DFT results

compound, space group, case, measured, functional, remark, result
tetragonal W₂TaTi, P4mm, -, -, PBEsol, -, "c13 162.2 GPa; c33 293.1 GPa; c44 73.62 GPa; direction-averaged ω_p 6.745 eV; Drude plasma frequency for light polarized in the basal plane 7.123 eV; bare c-axis plasma frequency ω_p,c 5.915 eV"
rutile SnO₂, -, -, electron mass = 0.3 m_e (density-of-states), optB86b-vdW, -, conduction-band effective mass 0.17 m0
TiHfCO, P4/mmm, -, -, LDA, -, N(E) within ~0.2 eV of E_F 0.377 states/eV per atom; average band velocity magnitude at E_F 6.403 10⁵ m/s
Na3As-type Na₃Sb, -, "ε_biax = +2% in the (0001) plane, all other strains zero", "Na3Sb (hexagonal, Na3As type, P63/mmc): band gap = 1.1 eV (n-type)", GW (G₀W₀@PBE), -, calculated smallest valence-to-conduction band gap at the same k-point 0.846 eV
MgBe2N2, P-3m1, at 4.5 GPa, MgBe2N2 (P-3m1) at ambient pressure: volume = 7.70 Å³/atom (diffraction), PET-MAD-S 1.6 (machine-learned potential), -, mean atomic volume 7.4 Å3/atom
W3Ni, Pm-3m, -, -, TPSS, -, E_f 0.20 eV atom⁻¹
trigonal GeSi₃, P3m1, biaxially strained by +0.8% in the (0001) plane, -, GFN1-xTB (tight binding), -, conduction-band effective mass 0.31 m0
hexagonal MoHf₃N₄, P6̄m2, -, -, r2SCAN, -, N(E) within ~0.2 eV of E_F 0.489 states/eV per atom; Voigt–Reuss–Hill shear modulus 129.2 GPa; Young's modulus (Voigt–Reuss–Hill average) 337.1 GPa; c11 514.0 GPa; c12 172.4 GPa; c13 169.4 GPa
orthorhombic PtTiSi, Pnma, at the lattice parameters of ZrPtSi, -, PBEsol, -, average nearest-neighbor distance 2.549 Å; mean bond length between the Ti site and its 15 nearest neighbours 3.037 Å
cubic TiHf₃, Pm3̄m, -, -, PBE, -, incompressibility 103 GPa
tetragonal AlPN₂, P4̄m2, -, -, PBEsol, without LO-TO splitting, highest-frequency Γ mode without LO–TO splitting 584 1/cm
hexagonal HfB₂, P6/mmm, at the lattice parameters of AlB₂, unstrained HfB2 (P6/mmm): resistivity = 10 μΩ cm, PBEsol, -, intrinsic resistivity at 300 K 2.9 micro-ohm cm
rhombohedral Zn₂STe, R3m, uniaxial strain ∥ [0001]: -1.5%, -, PBEsol, -, conduction-band effective mass 0.12 m0
2H-AgCoO2, P63/mmc, -, -, PBEsol, -, "lowest zone-centre optic mode frequency (negative when imaginary) 41.88 1/cm; directionally averaged lattice thermal conductivity κ_L at room temperature 61.24 W m⁻¹ K⁻¹; lattice thermal conductivity perpendicular to the c axis at room temperature 77.50 W m⁻¹ K⁻¹; c-axis lattice thermal conductivity at room temperature 28.73 W m⁻¹ K⁻¹; κ_l,avg (300 K, no isotope scattering) 62.14 W m⁻¹ K⁻¹"
tetragonal Zn₂HgS₃, I4̄m2, -, -, GLLB-SC, -, conduction-band effective mass 0.16 m0
zinc-blende GaAs, F-43m, -, bulk modulus = 75 GPa (cubic), PET-OMAD-S (machine-learned potential), -, incompressibility 64 GPa
rock-salt LaAs, Fm-3m, -, -, r2SCAN, -, "longitudinal wave velocity of the polycrystalline aggregate 4.641 km/s; speed of sound (shear waves, polycrystal) 2.714 km/s; Debye temperature from elastic constants 288.9 K"
tetragonal GeO₂, -, biaxially strained by +1% in the (001) plane, "unstrained GeO2 (P42/mnm): C12 = 188.2 GPa (single crystal, ultrasonics), C13 = 187.4 GPa (single crystal, ultrasonics); unstrained GeO2 (rutile structure, P42/mnm): shear modulus = 150.8 GPa (298 K, isotropic average), C11 = 337.2 GPa (298 K); unstrained GeO2 (tetragonal, P42/mnm): Young's modulus = 378 GPa", PBEsol, -, Voigt–Reuss–Hill shear modulus 127.1 GPa; Young's modulus (Voigt–Reuss–Hill average) 316.9 GPa; c11 262.9 GPa; c12 143.5 GPa; c13 155.8 GPa
cubic Li₄I₃Cl, Pm3̄m, -, -, HSE06@PBE, -, calculated bandgap 5.15 eV
defect chalcopyrite Ga₂CdS₄, I4̄, at 6 GPa, "Ga2CdS4 (I-4) at ambient pressure: electron mass = 0.19 m_e (single crystal, in the basal plane, 10 K, analysis of measured exciton spectra)", LDA, -, conduction-band effective mass 0.22 m0
PtCu3, Pm-3m, -, -, PBEsol, -, N(E) within ~0.2 eV of E_F 0.461 states/eV per atom; average band velocity magnitude at E_F 5.043 10⁵ m/s; direction-averaged ω_p 6.609 eV; ⟨ρλ⟩ (orientational average) 8.619 10⁻¹⁶ Ω m²
hexagonal ZnMgO₂, P6̄m2, biaxially strained by -1% in the (0001) plane, "ZnMgO2 (alloy, P63mc): band gap = 4.5 eV (film)", PBE, -, calculated smallest valence-to-conduction band gap at the same k-point 2.060 eV
cubic NbN, Fm3̄m, -, -, r2SCAN, -, N(E) within ~0.2 eV of E_F 0.433 states/eV per atom; average band velocity magnitude at E_F 8.991 10⁵ m/s; structural energy difference relative to the P63/mmc form 204.2 meV/atom
tetragonal TiSiO₄, I4̄m2, uniaxial strain ∥ [110]: +2.4%, -, PBEsol+U, -, calculated bandgap 2.31 eV